Calculated properties

[DFT-r2SCAN] Sr3CaIr2O9 (space group P-3m1): volume = 13.3 Å³ per atom; vs measured: Sr3CaIr2O9 (P21/c): volume = 13.20 Å³/atom (300 K, diffraction)
[DFT-r2SCAN] Sc3MgO (space group Pm-3m): shear modulus = 68 GPa, Young's modulus = 162 GPa
[r2SCAN+U] Ca3Mn2O7 (space group Cmc21): density = 4.28 g/cm³, energy above competing phases = 5 meV/atom
[r2SCAN+U] BaCu2V2O8 (space group I-42d): formation energy = -2.14 eV per atom
[DFT-HSE06] Ba6ThO8 (space group Fm-3m): magnetic moment = 0.00 μB per atom
[DFT-r2SCAN] MoPd7 (space group C2/m), (112) surface plane: work function = 5.01 eV
[DFT-r2SCAN] Y4Ni3Al16 (space group P4/mmm), (203) surface plane, treated as non-magnetic: surface energy = 1.43 J/m²
[HSE06 with spin-orbit coupling, on the junction's k-mesh] chalcopyrite MgSiP2: calculated band gap of the junction's crystal, with spin-orbit coupling = 1.96 eV